Simulation summary

compound; symmetry; functional; result; experimental value
Na₃Ti₈N₁₂; P3̄m1; r2SCAN meta-GGA; ΔEf -1.44 eV atom⁻¹; -
Ta6S; C2/c; r2SCAN meta-GGA; V/N 17.5 Å³ per atom; volume 17.44 Å³/atom (diffraction)
V₁₆Mo₁₆O₈₇Se; R3m; r2SCAN+rVV10; V/N 14.0 Å³ per atom; -
MgHfGe3O9; P-1; r2SCAN meta-GGA; ion-clamped dielectric constant (r²SCAN) 3.98; -